Calculated properties

[revTPSS] Ba3Sr3P3ICl2 [Cm]: calculated electronic band gap = 1.43 eV
[r2SCAN] Cu2CdSiSeTe3 [#8], -3% strain applied along the [100] axis (remark: without LO-TO splitting): highest optical phonon frequency at Γ = 373 cm⁻¹
[PBEsol] Ba2ZnWO6 [#225], ε_biax = +1.2% in the (110) plane: cell volume per atom = 13.4 Å3/atom [experimental value: unstrained Ba2ZnWO6 (Fm-3m): volume = 13.37 Å³/atom (diffraction)]
[PBEsol] FePdAl2 [#123] (remark: without LO-TO splitting): highest optical phonon frequency at Γ = 427 cm⁻¹
[PET-OMat-S+D3(BJ) (machine-learned potential)] Rb2CdCl2Br2 [#139] (remark: without LO-TO splitting): highest optical phonon frequency at Γ = 240 cm⁻¹
[r2SCAN] Y5SbP4 [#71], [010], [001] shear strain component = +2.25%: average distance from each atom to its closest neighbor = 2.843 Å, distance from phosphorus to the closest atom in its first coordination shell = 2.803 Å, longest P bond length in the first coordination shell = 2.925 Å
[optPBE-vdW] V2Si [#140]: electronic density of states near the Fermi level (within about 0.2 eV) = 1.139 states/eV per atom
[PBEsol] In2HfO5 [#63] (remark: without LO-TO splitting): highest optical phonon frequency at Γ = 741 cm⁻¹
[PBEsol] GaAl4N2Sb3 [I-4m2] (remark: doubtful: the cell is unstable against strain in DFT): second-order elastic constant C11 = 28.82 GPa, second-order elastic constant C12 = 131.7 GPa, second-order elastic constant C13 = 89.11 GPa, second-order elastic constant C33 = 84.34 GPa, second-order elastic constant C44 = 21.07 GPa
[HSE06] L21 MnCu2Sb: calculated electronic band gap = 0.00 eV
[optB88-vdW] Co2MnAl [#123]: formation energy = -0.34 eV atom⁻¹ [experimental value: Co2MnAl (alloy, Pm-3m): formation enthalpy = -110.4 kJ/mol, or -0.2861 eV/atom (298 K, high-temperature direct synthesis calorimetry)]
[PBEsol] CoRh2Pd [#119]: electronic density of states near the Fermi level (within about 0.2 eV) = 1.599 states/eV per atom, average Fermi velocity = 2.623 10⁵ m/s, spin polarization near the Fermi level = -12.97 %, G_VRH = 116.2 GPa, aggregate Young's modulus Y (VRH) = 300.3 GPa, second-order elastic constant C11 = 341.1 GPa
[rev-vdW-DF2] GaAl5P6 [C222]: calculated electronic band gap = 1.67 eV
[HSE06] TaNi6Sn [#123]: electronic density of states near the Fermi level (within about 0.2 eV) = 0.411 states/eV per atom
[EAM (force field)] TaPd [#123] (remark: doubtful: it relaxed to a cell whose proportions differ from the given one's by over 8%; without LO-TO splitting): highest optical phonon frequency at Γ = 160 cm⁻¹
[rMS-RPBEl] Mo2RhNi [P4/mmm]: electronic density of states near the Fermi level (within about 0.2 eV) = 0.828 states/eV per atom, average Fermi velocity = 3.456 10⁵ m/s